compound & space group & case & theory & result & observed \\
\hline
Cu$_{2}$BaSe$_{2}$ & I4/mmm, No. 139 & neutral native Se interstitial, 25-atom supercell & GGA-PBEsol & calculated widest gap near the Fermi level 0.341 eV; calculated gap between filled and empty levels 0.341 eV & undoped Cu2BaSe2 (Pnma): band gap 1.63 eV (diffuse reflectance) \\
hexagonal GST124 & - & 2D form, layer count 2 & LDA & electron affinity 3.66 eV & - \\